DFT results

At the PBEsol level, alpha-CuAlCl<sub>4</sub> (shear strain of +1.5% between the [001] and [110] directions) shows a m<sub>h</sub>* (harmonic average over directions) of 2.524 m0, an energy difference ΔE with respect to the unstrained lattice of 0.207 meV atom⁻¹ and a shear stress τ of 0.180 GPa.
According to LDA, K<sub>4</sub>CuCrS<sub>4</sub> (#23) has a calculated band gap of 0.00 eV.
At the LDA level, V<sub>2</sub>Sn<sub>2</sub>S<sub>7</sub>Se (#156) shows a net magnetization of 0.17 μB/atom.
According to PBEsol, BiNb<sub>2</sub>Ge<sub>2</sub>Sb (#99) ((100) biaxial strain, ε = +1.6%) has a V/N of 19.7 Å³/atom.
According to PBEsol, WPO<sub>5</sub> (#62) has a calculated band gap of 0.00 eV.
At the PBE level, rock-salt SnTe ((001) biaxial strain, ε = -1.5%) shows a V/N of 31.8 Å³/atom. Experimentally, unstrained SnTe (Fm-3m) has a volume of 31.55 Å³/atom (diffraction).
At the RPBE level, MnFePtNi (#25) (remark: doubtful: it includes the strain energy of another functional's geometry) shows an enthalpy of formation of -0.19 eV per atom.
According to r2SCAN+D4, AcCl<sub>3</sub> (#176) (fixed AcBr<sub>3</sub> cell) (remark: without LO-TO splitting) has an ω<sub>max</sub>(Γ) of 216 1/cm.